According to DFT-PBEsol, Ni9ZnSi2 (P4/mmm) has an E_f of -0.39 eV atom⁻¹.
According to DFT-PBEsol, BaEuAg2Cu2Ge4 (No. 21) has an E_f of -0.38 eV atom⁻¹.
According to DFT (r2SCAN), TaCo2Al5 (No. 139) (at 6 GPa) has a C33 of 302.1 GPa, a C44 of 140.4 GPa, a ν_VRH of 0.217, a polycrystalline longitudinal sound velocity of 7.206 km s⁻¹, a shear sound speed (polycrystalline) of 4.334 km s⁻¹ and a θD from the mean sound velocity of 606.5 K.
At the DFT-PBEsol level, BaYAgSe3 (No. 63) (-1% (001) biaxial strain) shows a mean atomic volume of 25.6 Å^3/atom. In experiments on unstrained BaYAgSe3 (Cmcm), the volume is 26.36 Å³/atom (diffraction).
At the hybrid DFT (HSE06) level, BaLaFe4O7 (No. 82) shows a net magnetization of 1.31 μ_B/atom.
According to DFT (r2SCAN), MgNbRh2 (Fm-3m) has a calculated density of 8.756 g/cm3, a mean distance to the closest neighbouring atom of 2.710 Å, a unit cell dimension a of 6.258 Å and a ⟨d⟩ from the Rh site to its 8 NNs of 2.710 Å.
According to DFT (LDA), Tl (Im-3m) has a mean atomic volume of 27.0 Å^3/atom. Experimentally, it has a volume of 29.25 Å³/atom (diffraction).
According to DD-r2SCANH, SiCl3 (No. 148) (sheared by +2.25% between the [1-100] and [11-20] axes) (remark: doubtful: the k-points may have missed a band edge, or a crossing of bands) has a computed bandgap energy of 8.52 eV.
At the PET-MAD-S 1.6 (machine-learned potential) level, RhPd4Zn5 (No. 123) shows a mean atomic volume of 13.8 Å^3/atom.
At the r2SCAN+SOC level, Hf3Si5Ge (C2) shows a DOS within ~0.2 eV of EF of 0.333 states/eV per atom.
According to SOGGA, Ti3Re8Al (No. 156) (remark: doubtful: the average over energy may be far from the value at the Fermi level itself, and can even change the other way) has a DOS within ~0.4 eV of EF of 0.817 states/eV per atom.
According to BEEF-vdW, ZrPtNi3Pd (No. 8) (ordered Cm structure with 33% unlike-atom pairs) has a DOS within ~0.4 eV of EF of 1.046 states/eV per atom.
According to DFT (LDA), ferroelectric perovskite CdTiO3 (No. 33) has a mean atomic volume of 10.7 Å^3/atom. As measured, CdTiO3 (Pna21) has a volume of 11.03 Å³/atom (diffraction).
At the DFT (r2SCAN) level, magnetite (Fe3O4) (No. 227) shows a DOS within ~0.4 eV of EF of 0.522 states/eV per atom, a spin polarization around the Fermi energy of -65.99 % and a largest single-site spin moment (m_max) of 3.822 μB. In the lab, it shows an ordered moment of 4 μB (powder, for Fe, 298 K, A (tetrahedral) site, room temperature uncertain).
At the DFT-PBEsol level, Mn3Ge (No. 221) (uniaxial [001] strain of +3%) shows a net magnetization of 1.26 μ_B/atom. Experimentally, unstrained Mn3Ge (D0_22, I4/mmm) has a saturation moment per atom of 0.23 μB (298 K, composition Mn3.4Ge).
According to rev-vdW-DF2, V2Pt3S6Se4 (P3m1) has a mean atomic volume of 19.3 Å^3/atom.
According to DFT (r2SCAN), ordered Hg0.6Zn0.4S (No. 119) has a mh* (harmonic average over directions) of 0.201 m0.
According to DFT-PBEsol, Nb3Ni2 (No. 194) has a DOS within ~0.2 eV of EF of 1.258 states/eV per atom.
At the PBEsol+DMFT level, NaRuS3 (No. 148) shows a long-time d-shell moment in the paramagnet (maximum over sites) of 0.100 μB, a largest instantaneous d-electron local moment of 1.535 μB and a quasiparticle mass enhancement 1/Z of 1.090.
According to DFT-PBEsol, Al2Se3 (Pna21) (+1.6% uniaxial strain along [100]) has a mean atomic volume of 21.6 Å^3/atom. Experiment gives unstrained Al2Se3 (Cc) a volume of 24.63 Å³/atom (diffraction).
At the DFT (r2SCAN) level, CaGaSbS (No. 160) shows an effective mass of electrons of 0.08 m0.
According to MACE-MPA-0 (machine-learned potential), Ti2PSe2 (No. 166) (remark: doubtful: it includes the strain energy of another functional's geometry) has an E_f of -1.13 eV atom⁻¹.
At the PET-OMAD-S (machine-learned potential) level, B2 IrAl (No. 221) (uniaxial [001] strain of +1.5%) shows a strain-induced change in total energy of 2.095 meV atom⁻¹ and a uniaxial stress (tension positive) of 3.222 GPa.
According to DFT-PBEsol, HfPd2NiGe2 (No. 115) has a DOS within ~0.2 eV of EF of 0.629 states/eV per atom.